TiTaGaC (P-3m1, no. 164), (0001)-plane biaxial strain: -1.5% by r2SCAN+SOC -> volume 14 Å³/atom
MoGeSi (I4mm, no. 107) by LDA -> volume 14 Å³/atom
SrGa2S4 (I422) by HSE06 -> volume 24 Å³/atom
HgIn2Se4 (I-4) by PBEsol -> volume 28 Å³/atom; vs experimental value: volume = 28.00 Å³/atom (diffraction)